Simulation summary

When orthorhombic CuSbF₇ (Imma, No. 74) is calculated with DFT (r2SCAN), the magnetic moment is 0.00 μB per atom. When orthorhombic manganese(II) fluoride (Pbcn, No. 60) is calculated with r2SCAN with spin-orbit coupling in second variation, the orbital moment of the most magnetic atom in r2SCAN is 0.000 μB. When triclinic AsO₂Cl₃ (P1̄, No. 2) is calculated with r2SCAN+D4, the volume is 21.9 Å³ per atom. When monoclinic TaLaSrO₅ (C2, No. 5) is calculated with r2SCAN+rVV10, the formation energy is -3.51 eV per atom. When monoclinic MnHgAgCl₅ (Cc, No. 9) is calculated with r2SCAN+rVV10, the density is 4.71 g/cm³, the energy above competing phases is 36 meV/atom and the cohesive energy is 2.82 eV/atom. We ran DFT (r2SCAN) on tetragonal NbNa₇SiSe₈ (P4̄, No. 81) and found that its volume is 26.4 Å³ per atom. We ran hybrid DFT (HSE06) on cubic BeCuAs (F4̄3m, No. 216) and found that its calculated least direct gap is 1.98 eV. We ran DFT (PBE) on rhombohedral Gd₃NaF₁₀ (R3, No. 146) and found that its calculated band gap is 3.66 eV. When hexagonal CoRbF₄ (P6̄2m, No. 189) is calculated with r2SCAN+U, the calculated least direct gap is 2.39 eV. When Na3AuTe2 (R-3c) is calculated with hybrid DFT (HSE06), the calculated band gap is 2.73 eV. When tetragonal vanadium antimonate (I4₁md, No. 109) is calculated with DFT (PBE), the magnetic moment is 0.00 μB per atom. We ran r2SCAN+U on cubic TiMnSr₂O₆ (Fm3̄m, No. 225) and found that its formation energy is -3.01 eV per atom. We ran DFT (PBE) on orthorhombic Pt₂La (Cmmm, No. 65) and found that its magnetic moment is 0.00 μB per atom. We ran DFT (r2SCAN) on tetragonal CsTaB₂O₆ (I4₁/amd, No. 141) and found that its magnetic moment is 0.00 μB per atom. When orthorhombic Ir₆Mn₆V (Cmmm, No. 65) is calculated with DFT (r2SCAN), the volume is 14.0 Å³ per atom. When LiFe2AsO6 (R3) is calculated with r2SCAN+U, the calculated band gap is 2.29 eV. We ran r2SCAN+rVV10 on CsInI3 (Pm-3m) and found that its formation energy is -1.08 eV per atom. When orthorhombic beryllium silicon nitride is calculated with diffusion Monte Carlo on cohesion (with LDA's fixed nodes), the cohesive energy by diffusion Monte Carlo is 5.86 eV per atom. We ran DFT (r2SCAN) on orthorhombic CrCa₃N₃ (Cmcm, No. 63) and found that its largest atomic moment is 0.71 μB, its magnetisation is 0.00 T and its lead of parallel spins over the best other order is -23 meV per magnetic atom. When MnSiB (Cmcm) is calculated with DFT (r2SCAN), the volume is 9.7 Å³ per atom. When NaGe2N3 (Cmc21) is calculated with DFT (PBE), the formation energy is -0.18 eV per atom. When CsLu2F7 (R-3m) is calculated with hybrid DFT (HSE06), the calculated band gap is 8.91 eV. When BaSiN2 (Cmce) is calculated with r2SCAN+rVV10, the volume is 15.1 Å³ per atom. In the lab, it shows a volume of 15.09 Å³/atom (150 K, diffraction). We ran DFT (r2SCAN) on monoclinic Al₄P₃O₁₅H₃ (C2/c, No. 15) and found that its volume is 9.5 Å³ per atom. Experimentally, Al4P3O15H3 (C2/c) has a volume of 9.54 Å³/atom (diffraction).